With PBEsol, we obtain for Sc2Zr2CoNiZn2 (I4mm) a DOS within ~0.4 eV of E_F of 0.817 states/eV per atom, a Voigt–Reuss–Hill shear modulus of 41.17 GPa, a Hill-averaged Young's modulus of 109.9 GPa, a max. Γ phonon freq. (computed cell) of 254.6 cm⁻¹, an enthalpy of mixing ΔH_mix from the P4mm end members ScZrCoZn and ScZrNiZn of -2.079 meV per atom and a Poisson's ratio ν_H in the Hill approximation of 0.334.
Calculations on Hg2Zn3S2Se3 (R3m) with PET-OMAD-S (machine-learned potential) yield a lowest zone-center optical phonon frequency (negative if imaginary) of 20.57 cm⁻¹.
With PET-OMat-S (machine-learned potential), we obtain for SrPbTi2O6 (Pmm2) (remark: doubtful: it relaxed to a cell whose proportions differ from the given one's by over 8%) a lowest zone-center optical phonon frequency (negative if imaginary) of 72.40 cm⁻¹, an average κ_L at room temperature of 3.546 W/(m K) and a mean phonon thermal conductivity κ_ph at room temperature, excluding phonon-isotope scattering of 3.554 W/(m K).
Calculations on InAl3P3Bi (P3m1) (at 4.5 GPa) with PET-MAD-S 1.6 (machine-learned potential) (remark: without LO-TO splitting) yield an ω_max(Γ) of 475 cm⁻¹.
With PET-OMat-S (machine-learned potential), we obtain for IrAgCu2Al4 (P3m1) a formation energy per atom of -0.4 eV atom⁻¹.
Calculations on NbCu5 (Cmmm) with HSE06 yield a formation energy per atom of 0.1 eV atom⁻¹.
With BEEF-vdW, we obtain for ZrRuRhGa (F-43m) a formation energy per atom of -0.8 eV atom⁻¹.
With PET-OMat-S (machine-learned potential), we obtain for half-Heusler HfNiPb (remark: without LO-TO splitting) an ω_max(Γ) of 204 cm⁻¹.
With PET-OMat-S (machine-learned potential), we obtain for Y2CoNiSe6 (R-3) a mean atomic volume of 20 A^3/atom.
Calculations on NiAl (Pmmn) with PBEsol yield a DOS within ~0.4 eV of E_F of 0.447 states/eV per atom, a Voigt–Reuss–Hill shear modulus of 70.08 GPa, a Hill-averaged Young's modulus of 184.3 GPa, a total energy with respect to the CsCl structure type of 69.55 meV per atom, a Poisson's ratio ν_H in the Hill approximation of 0.315 and a polycrystalline longitudinal sound velocity of 6.585 km s⁻¹. Measurements on NiAl (Pm-3m) find a shear modulus of 71.5 GPa (polycrystal, 295 K). Measurements on NiAl (Pm-3m) find a Young's modulus of 188 GPa (polycrystal, 298 K) and a Poisson's ratio of 0.318 (ultrasonic pulse-echo).
With AM05, we obtain for PdCu (P4/mmm) (on the lattice of AuCu) (remark: without LO-TO splitting) an ω_max(Γ) of 196 cm⁻¹.
With PBEsol, we obtain for stannite-type Cu2ZnGeS4 a mean atomic volume of 18 A^3/atom.
Calculations on AgGaS2 (P3m1) with r²SCAN yield a mean atomic volume of 19 A^3/atom. In the lab, AgGaS2 (I-42d) shows a volume of 21.15 Å³/atom (diffraction).
Calculations on Sc2In2AlN5 (R3m) (at 4 GPa) with DD-r²SCANH yield a theoretical minimum direct band gap of 3.750 eV.
With PBEsol, we obtain for Ta2MoWC2 (P3m1) a lowest zone-center optical phonon frequency (negative if imaginary) of 73.70 cm⁻¹, a 300 K lattice-scattering resistivity in the basal plane of 15.46 micro-ohm cm, a phonon-limited electrical resistivity ρ_c at room temperature of 13.67 micro-ohm cm, a λ of 0.380 and an average distance an electron travels between collisions at room temperature of 8.038 nm.
Calculations on SrMg2P2 (I4/mmm) with PBEsol (remark: without LO-TO splitting) yield an ω_max(Γ) of 351 cm⁻¹.
With r²SCAN, we obtain for Cu3In2AlO6 (C2/m) a lattice constant a of 5.461 Å, a unit-cell edge length b of 9.477 Å, a unit cell dimension c of 6.006 Å, a calculated density of 6.099 g cm⁻³, a mean nearest-neighbour distance of 1.902 Å and a lattice angle β of the conventional cell of 107.9 deg.
Calculations on PtPd2Cu (Cmmm) with HSE06 yield a lowest zone-center optical phonon frequency (negative if imaginary) of 89.14 cm⁻¹.
With MS-B86bl, we obtain for Sr2PbO4 (P21/m) (remark: doubtful) a hole conductivity effective mass (directional harmonic mean) of 3.367 m_0.
Calculations on BaSrPCl (R3m) with PET-MAD-S 1.6 (machine-learned potential) yield a single-crystal elastic constant C44 of 17.88 GPa, a Poisson's ratio ν_H in the Hill approximation of 0.233, a polycrystalline longitudinal sound velocity of 3.758 km s⁻¹, a speed of sound (shear waves, polycrystal) of 2.217 km s⁻¹ and a θ_D from elastic constants of 228.4 K.
Calculations on YZr2N3 (I4/mmm) (+0.5% biaxial strain in the (001) plane) with r²SCAN yield a strain perpendicular to the (001) plane of -0.223 %.
With LDA+U, we obtain for Ba2MnTeO6 (Fm-3m) (remark: not the ground state) a max. atomic spin moment m_s of 4.465 μB. In the lab, it shows an ordered moment of 4.34 μB (for Mn, 2.1 K, neutron powder diffraction).
Calculations on Zr2W3Al (R-3m) with r²SCAN yield a 300 K lattice-scattering resistivity in the basal plane of 27.10 micro-ohm cm, a phonon-limited electrical resistivity ρ_c at room temperature of 34.15 micro-ohm cm, a λ of 0.574 and an average distance an electron travels between collisions at room temperature of 3.602 nm.
With PBEsol, we obtain for NbNiSi (P-62m) a mean atomic volume of 13 A^3/atom.
With LAK, we obtain for KTaN2 (I-42d) a mean atomic volume of 19 A^3/atom.
With HSE06, we obtain for TiAuZnAl (Pmmm) (on the lattice of TiAuZnGa) a theoretical energy gap of 0.0 eV.
Calculations on GdCuO2 (P63/mmc) with HSE06 yield a lowest zone-center optical phonon frequency (negative if imaginary) of 31.35 cm⁻¹.
With r²SCANh+SOC, we obtain for Au2Al2Se3Te (C2) a theoretical energy gap of 1.9 eV.
Calculations on ordered Sr0.5Ca0.5Si2 (I-4m2) with SOGGA yield a DOS within ~0.2 eV of E_F of 0.270 states/eV per atom.
Calculations on Na4Br2IClF4 (Amm2) with SevenNet-l3i5 (machine-learned potential) yield a Voigt–Reuss–Hill shear modulus of 7.99 GPa, a Hill-averaged Young's modulus of 20.76 GPa, a Poisson's ratio ν_H in the Hill approximation of 0.299, a polycrystalline longitudinal sound velocity of 2.940 km s⁻¹, a speed of sound (shear waves, polycrystal) of 1.573 km s⁻¹ and a θ_D from elastic constants of 189.6 K.
With PBEsol, we obtain for Al2BAs3 (Imm2) (+0.5% biaxial strain in the (100) plane) a strain energy per atom of 0.609 meV per atom and a mean biaxial stress (tension positive) of 1.026 GPa.
Calculations on Ta4Ni3 (P6/mmm) with PET-OMat-S (machine-learned potential) yield a lowest zone-center optical phonon frequency (negative if imaginary) of 83.04 cm⁻¹.